Computed values

We ran MACE-MPA-0 (machine-learned potential) on monoclinic BaCuO2 (P21/m, #11) and found that its atomic volume is 17.0 A^3/atom.
We ran r2SCAN on a neutral vacant O site (Va_{O}) (site 3 of 5) in triclinic MgO10V4 (P-1, #2) (30 atoms per supercell, pure elements as reference) and found that its formation enthalpy is 4.72 eV.
When a F-on-S substitution (F_{S}) in 1T-S2V (12.5% F-doped) is calculated with rVV10, the density of states within about 0.4 eV of the Fermi energy is 0.571 states/eV per atom, the spin polarization near the Fermi level is -0.40 %, the total spin moment m_s of the cell is 3.244 μ_B and the maximum local spin moment is 0.957 μ_B.
We ran SevenNet-l3i5 (machine-learned potential) on a (11-20)-oriented surface of rhombohedral CoCuSn4 (R-3m, #166) (film 6.6 angstroms in thickness) and found that its surface energy γ is 0.52 J m⁻².
We ran HISS on a (110)-oriented surface of tetragonal AuGaZn4 (P4/mmm, #123) (film 4.8 angstroms in thickness) (remark: doubtful) and found that its vacuum work function is 4.53 eV.
We ran HSE06 on a Ni-on-Mo substitution (Ni_{Mo}) in tetragonal La2MoO6 (I41/acd, #142) (1/4 substitution) and found that its theoretical widest gap in the density of states around E_F is 2.245 eV and its theoretical highest occupied to lowest unoccupied eigenvalue gap is 1.373 eV. Experimentally, La2MoO6 (I41/acd) has an optical gap of 3.65 eV (at an unstated temperature, by reflection spectroscopy, on a powder).
We ran r2SCAN on a (0001)-oriented surface of hexagonal As3BaMn3 (P63/m, #176) (film 4.1 angstroms in thickness) (remark: doubtful) and found that its electron affinity χ is 4.44 eV.
When the (0001) surface of Ag3Zn3In (P63/m) (7.0 Å film) is calculated with r2SCAN, the mean NN distance is 2.735 Å, the distance between the top and bottom atomic planes of the slab is 5.218 Å and the shortest nearest-neighbor distance is 2.700 Å.
We ran HSE06 on a Sr-on-Ba substitution (Sr_{Ba}) in double perovskite Ba2InO6Ta (1/8 substitution) and found that its theoretical widest gap in the density of states around E_F is 5.956 eV and its theoretical highest occupied to lowest unoccupied eigenvalue gap is 5.956 eV.
We ran r2SCAN on a (110)-oriented surface of tetragonal AgAu3Sc2 (P4mm, #99) (film 7.4 angstroms in thickness) and found that its density of states within about 0.2 eV of the Fermi energy is 0.676 states/eV per atom.
We ran HSE06 on a neutral native La interstitial (La_{i}) in tetragonal InLa2Pd4Zn3 (P-4m2, #115) (simulation box of 30 atoms) and found that its density of states within about 0.4 eV of the Fermi energy is 0.464 states/eV per atom.
We ran HSE06 on monoclinic BeMnTe2 (Cm, #8) (remark: not the ground state) and found that its Debye characteristic temperature from elastic data is 237.1 K.
When a 2D form of monoclinic Hf3Pt2Se10 (C2/m, #12) (2 ML) is calculated with HSEsol, the ionization potential is 5.82 eV.
When the (0001) surface of Cu3Ge (P63/mmc) (12.5 Å film) is calculated with PBEsol+D3(BJ), the vacuum work function is 4.75 eV. In the lab, Cu3Ge (ε1 (orthorhombic), Pmmn) shows a work function of 4.47 eV (film, epitaxial on c-plane sapphire, twinned, average over surface, KPFM).
We ran SCAN on hexagonal MoNbSe2Te2 (P-6m2, #187) and found that its density of states within about 0.4 eV of the Fermi energy is 0.617 states/eV per atom.
When a neutral vacant Si site (Va_{Si}) in hexagonal NSi3Ta5 (P63/mcm, #193) (36 atoms per supercell, pure elements as reference) is calculated with PET-OMAD-S (machine-learned potential), the formation enthalpy is 2.49 eV.
When Si substituting for Ge (site 1 of 3) in Rh5Ge7 (I4mm) (1 in 21) is calculated with r²SCAN+SOC, the density of states within about 0.4 eV of the Fermi energy is 0.393 states/eV per atom.
When a Cl-on-Te substitution (Cl_{Te}) in orthorhombic CaCuLaSe2Te (Cmcm, #63) (1/6 substitution) is calculated with r2SCAN, the substitutional energy is -0.07 eV.
We ran optB86b-vdW on a neutral vacant Sc site (Va_{Sc}) (site 2 of 4) in orthorhombic InN7Sc4Y2 (Imm2, #44) (simulation box of 28 atoms) (remark: doubtful) and found that its total spin moment m_s of the cell is 0.276 μ_B and its maximum local spin moment is 0.104 μ_B.
We ran HSEsol on cubic C2SnTi6Tl (Fm-3m, #225) and found that its density of states within about 0.4 eV of the Fermi energy is 0.530 states/eV per atom, its Voigt–Reuss–Hill shear modulus is 76.34 GPa, its Hill-averaged Young's modulus is 200.2 GPa, its highest Γ-point phonon frequency of the simulation cell is 662.3 1/cm, its E_mix (ref. Ti3SnC and Ti3TlC, both Pm-3m) is -10.73 meV/atom and its Hill-averaged Poisson ratio is 0.311.
We ran HSE12 on orthorhombic AuCuLa2 (Pmn21, #31) and found that its theoretical E_gap is 0.00 eV.
When As substituting for Si in Pt3Si (Pnma) (1 in 8) is calculated with PBEsol, the substitutional energy is 1.96 eV.
We ran r2SCAN on a (010)-oriented surface of monoclinic Cu2GeO3 (Cc, #9) (film 10.6 angstroms in thickness) and found that its surface energy γ is 0.69 J m⁻².
When rhombohedral Al2As4BIn (R3m, #160) is calculated with PET-OMAD-S (machine-learned potential), the bulk modulus B is 70 GPa.
When a (10-11)-oriented surface of rhombohedral FePt4 (R-3m, #166) (film 4.7 angstroms in thickness) is calculated with r2SCAN, the net spin moment is 0.81 μB/atom.
When rhombohedral BaIr (R-3m, #166) is calculated with r2SCAN, the length of lattice vector a is 4.393 Å and the unit-cell parameter c is 26.35 Å.
When a Gd-on-Ti substitution (Gd_{Ti}) in LiNbO3-type O3TiZn (1/8 substitution) is calculated with SCAN+rVV10, the theoretical widest gap in the density of states around E_F is 3.164 eV and the theoretical highest occupied to lowest unoccupied eigenvalue gap is 0.000 eV. When undoped O3TiZn (R-3) is measured, the band gap is 3.1 eV.
When a (010)-oriented surface of orthorhombic AlAs2Ga2P (Imm2, #44) (film 17.8 angstroms in thickness) is calculated with LDA, the electron affinity χ is 4.48 eV.
When a K-on-Sr substitution (K_{Sr}) (9-fold site) in orthorhombic Ag2Sr5Zn (Fmmm, #69) (1/20 substitution) is calculated with HSE06, the substitutional energy is 0.65 eV.
When neutral antisite Nb on the Pt sublattice (Nb_{Pt}) in orthorhombic Nb4Pt (Fmmm, #69) (35-atom cell, Nb-rich growth conditions) is calculated with HSE06 (remark: doubtful: it includes the strain energy of another functional's geometry), the formation enthalpy is -0.26 eV.
We ran r²SCAN+SOC on Cd substituting for Al in Pt3Al (Pm-3m) (1 in 8) and found that its density of states within about 0.4 eV of the Fermi energy is 0.611 states/eV per atom.
When a (100)-oriented surface of tetragonal BaPdSi3 (I4mm, #107) (film 6.6 angstroms in thickness) is calculated with PBEsol, the density of states within about 0.2 eV of the Fermi energy is 0.549 states/eV per atom.